## Cs3K3MnO4 (P63mc)
PBE+U results
lattice constant a: 9.439 Å
lattice constant c: 6.712 Å

## TmNdMn5Sn (Cmcm)
PBE results
lattice constant a: 4.032 Å
lattice constant b: 16.04 Å
lattice constant c: 9.244 Å

## MnCuB8 (C2/m), at 6 GPa
PBEsol results
lattice constant a: 7.041 Å
lattice constant b: 2.959 Å
lattice constant c: 7.244 Å
density: 4.532 g/cm³
mean distance to the nearest neighbour: 1.758 Å
shortest distance from Cu to its first shell of neighbours: 2.019 Å

## CdMnZnS3 (Imm2), -1.5% biaxial strain in the (001) plane
PBEsol results
lattice constant a: 3.811 Å
lattice constant b: 3.828 Å
lattice constant c: 17.15 Å
density: 4.365 g/cm³
mean distance to the nearest neighbour: 2.356 Å
shortest distance from Zn to its first shell of neighbours: 2.320 Å

## Mo2S3Se (P2_1/m), +1.2% (001) biaxial strain
r2SCAN+D3(BJ) results
lattice constant a: 5.608 Å
lattice constant b: 3.240 Å
lattice constant c: 12.49 Å
density: 5.372 g/cm³
mean distance to the nearest neighbour: 2.428 Å
shortest distance from Se to its first shell of neighbours: 2.527 Å

## InPbTe (R-3m), under 6 GPa
rev-vdW-DF2 results
lattice constant a: 4.162 Å
lattice constant c: 38.56 Å
density: 7.746 g/cm³
mean distance to the nearest neighbour: 2.818 Å
shortest distance from Te to its first shell of neighbours: 2.813 Å
longest distance from Te to its first shell of neighbours: 2.813 Å

## Ba2SrTi3O9 (Cmmm), under 5 GPa
r²SCAN results
lattice constant a: 5.570 Å
lattice constant b: 16.69 Å
lattice constant c: 3.935 Å
density: 5.899 g/cm³
mean distance to the nearest neighbour: 2.124 Å
shortest distance from Sr to its first shell of neighbours: 2.728 Å

## PdPt3Ge2Si2 (Pm), +2.4% (001) biaxial strain
PBE results
lattice constant a: 5.937 Å
lattice constant b: 3.715 Å
lattice constant c: 5.968 Å
density: 11.27 g/cm³
mean distance to the nearest neighbour: 2.488 Å
shortest distance from Si to its first shell of neighbours: 2.438 Å

## Ta3NbO10 (Pm), -1% uniaxial strain along [010]
PBE results
lattice constant a: 3.878 Å
lattice constant b: 3.848 Å
lattice constant c: 13.15 Å
density: 6.733 g/cm³
mean distance to the nearest neighbour: 1.929 Å
shortest distance from Nb to its first shell of neighbours: 1.893 Å

## Na2La2Si3O10 (I4/mmm)
r²SCAN results
lattice constant a: 3.527 Å
lattice constant c: 29.37 Å
density: 5.162 g/cm³
mean distance to the nearest neighbour: 1.892 Å

## Cr3Ru3P2 (Pm), +2% (010) biaxial strain
PBEsol results
lattice constant a: 4.937 Å
lattice constant b: 2.756 Å
lattice constant c: 7.433 Å
density: 8.556 g/cm³
mean distance to the nearest neighbour: 2.359 Å
shortest distance from Cr to its first shell of neighbours: 2.298 Å

## Sc4In3YN8 (Pm), -0.8% (001) biaxial strain
r²SCAN results
lattice constant a: 5.628 Å
lattice constant b: 3.252 Å
lattice constant c: 10.81 Å
density: 6.177 g/cm³
mean distance to the nearest neighbour: 2.271 Å
shortest distance from In to its first shell of neighbours: 2.271 Å

## ottemannite tin sesquisulfide, +1% (010) biaxial strain
rVV10 results
lattice constant a: 9.117 Å
lattice constant b: 3.843 Å
lattice constant c: 14.21 Å
density: 4.452 g/cm³
mean distance to the nearest neighbour: 2.612 Å
shortest distance from Sn to its first shell of neighbours: 2.557 Å
experiment: Sn2S3 (Pnma): a = 8.864, b = 3.747, c = 14.02 Å (diffraction, on the paper's own axes); unstrained Sn2S3 (ottemannite, Pnma): density 4.806 g/cm³ (calculated from X-ray cell)

## kieserite-type MgH2SeO5 (C2/c), -1.5% uniaxial strain along [010]
PBE results
lattice constant a: 7.036 Å
lattice constant b: 8.177 Å
lattice constant c: 7.780 Å
density: 3.056 g/cm³
mean distance to the nearest neighbour: 1.487 Å
shortest distance from Se to its first shell of neighbours: 1.657 Å

## MgCd3Te4 (P3m1)
PBE results
lattice constant a: 4.647 Å
lattice constant c: 15.20 Å
density: 5.096 g/cm³
mean distance to the nearest neighbour: 2.842 Å
shortest distance from Cd to its first shell of neighbours: 2.851 Å
longest distance from Cd to its first shell of neighbours: 2.861 Å

## TbCrTeO6 (P-31c)
PBE+U results
lattice constant a: 5.192 Å
lattice constant c: 9.862 Å

## GaAl4P5 (Imm2), +1% uniaxial strain along [010]
r²SCAN results
lattice constant a: 3.871 Å
lattice constant b: 19.55 Å
lattice constant c: 5.446 Å
density: 2.679 g/cm³
mean distance to the nearest neighbour: 2.371 Å
shortest distance from Ga to its first shell of neighbours: 2.370 Å

## CrMoN2 (P-3m1), +2.25% uniaxial strain along [1-100]
PBEsol results
lattice constant a: 2.809 Å
lattice constant c: 5.329 Å
density: 8.139 g/cm³
mean distance to the nearest neighbour: 2.056 Å
shortest distance from N to its first shell of neighbours: 2.024 Å
longest distance from N to its first shell of neighbours: 2.158 Å

## FePtNi6 (Pmm2), -1.5% biaxial strain in the (001) plane
PBE results
lattice constant a: 4.078 Å
lattice constant b: 5.040 Å
lattice constant c: 4.476 Å
density: 10.88 g/cm³
mean distance to the nearest neighbour: 2.488 Å
shortest distance from Pt to its first shell of neighbours: 2.520 Å

## Ba2LaCu3O7 (Pmmm), -3% uniaxial strain along [001]
PBE results
lattice constant a: 3.950 Å
lattice constant b: 4.003 Å
lattice constant c: 11.57 Å
density: 6.504 g/cm³
mean distance to the nearest neighbour: 2.133 Å
shortest distance from Cu to its first shell of neighbours: 1.857 Å
experiment: Ba2LaCu3O7 (La-123 structure, Pmmm): a = 3.923, c = 11.782 Å (X-ray diffraction, on the paper's own axes)

## PbCdS2 (P4/mmm)
PBE results
lattice constant a: 4.077 Å
lattice constant c: 5.759 Å
density: 6.658 g/cm³
mean distance to the nearest neighbour: 2.879 Å
shortest distance from Cd to its first shell of neighbours: 2.879 Å
longest distance from Cd to its first shell of neighbours: 2.883 Å

## KLaTi2O6 (Cm)
PBE results
lattice constant a: 5.606 Å
lattice constant b: 5.586 Å
lattice constant c: 7.860 Å
density: 4.988 g/cm³
mean distance to the nearest neighbour: 2.065 Å

## manganese(II) sulfide (MnS) (I-4m2)
PBE results
lattice constant a: 3.917 Å
lattice constant c: 5.384 Å
density: 3.497 g/cm³
mean distance to the nearest neighbour: 2.377 Å
shortest distance from S to its first shell of neighbours: 2.377 Å
longest distance from S to its first shell of neighbours: 2.377 Å
experiment: MnS (halite type, Fm-3m): density 4.07 g/cm³

## NbWSe2Te2 (P3m1), +3.6% uniaxial strain along [1-100]
rev-vdW-DF2 results
lattice constant a: 3.576 Å
lattice constant c: 13.33 Å
density: 7.938 g/cm³
mean distance to the nearest neighbour: 2.644 Å
shortest distance from Te to its first shell of neighbours: 2.739 Å
longest distance from Te to its first shell of neighbours: 2.820 Å

## iron tetraboride (FeB4) (Pnnm), under 10 GPa
PBEsol results
lattice constant a: 4.416 Å
lattice constant b: 5.242 Å
lattice constant c: 2.955 Å
density: 4.812 g/cm³
mean distance to the nearest neighbour: 1.747 Å
shortest distance from Fe to its first shell of neighbours: 1.976 Å
experiment: FeB4 (orthorhombic Pnnm): a = 4.579, b = 5.298, c = 2.999 Å (single crystal X-ray diffraction, on the paper's own axes)

## Ag2CuSn (Pmm2)
PBEsol results
lattice constant a: 4.616 Å
lattice constant b: 5.856 Å
lattice constant c: 4.977 Å
density: 9.826 g/cm³
mean distance to the nearest neighbour: 2.819 Å
shortest distance from Cu to its first shell of neighbours: 2.821 Å

## IrCo (R-3m), -1.2% uniaxial deformation along [0001]
PBEsol results
lattice constant a: 2.638 Å
lattice constant c: 12.31 Å
density: 16.86 g/cm³
mean distance to the nearest neighbour: 2.555 Å
shortest distance from Ir to its first shell of neighbours: 2.555 Å
longest distance from Ir to its first shell of neighbours: 2.638 Å

## Mg4SSeTe2 (Pm), at 1.5 GPa
PBE results
lattice constant a: 6.014 Å
lattice constant b: 4.317 Å
lattice constant c: 8.715 Å
density: 3.401 g/cm³
mean distance to the nearest neighbour: 2.563 Å
mean distance from the Mg site to its 4 nearest neighbours: 2.647 Å

## eta′-Cu6Sn5
r²SCAN results
lattice constant a: 10.99 Å
lattice constant b: 7.282 Å
lattice constant c: 9.814 Å
density: 8.330 g/cm³
mean distance to the nearest neighbour: 2.591 Å
β of the conventional cell: 98.42 °
experiment: a = 11.022, b = 7.282, c = 9.827 Å (on the paper's own axes); Cu6Sn5 (phase not stated): density 8.3 g/cm³ (296 K)

## lautite (CuAsS) (Pnma)
r²SCAN results
lattice constant a: 11.34 Å
lattice constant b: 3.770 Å
lattice constant c: 5.408 Å
density: 4.901 g/cm³
mean distance to the nearest neighbour: 2.269 Å
shortest distance from Cu to its first shell of neighbours: 2.276 Å
experiment: a = 11.347, b = 3.753, c = 5.453 Å (298 K, diffraction, on the paper's own axes); CuAsS (lautite, Pna21): density 4.9 g/cm³ (measured)

## BaMoS4 (I4_1/a)
r²SCAN results
lattice constant a: 6.485 Å
lattice constant c: 16.33 Å
density: 3.496 g/cm³
mean distance to the nearest neighbour: 2.364 Å
shortest distance from Ba to its first shell of neighbours: 3.246 Å
longest distance from Ba to its first shell of neighbours: 3.324 Å

## TaVSe5 (I4mm), under 1.5 GPa
PBEsol results
lattice constant a: 6.570 Å
lattice constant c: 11.37 Å
density: 4.243 g/cm³
mean distance to the nearest neighbour: 2.311 Å
shortest distance from Ta to its first shell of neighbours: 2.338 Å
longest distance from Ta to its first shell of neighbours: 2.439 Å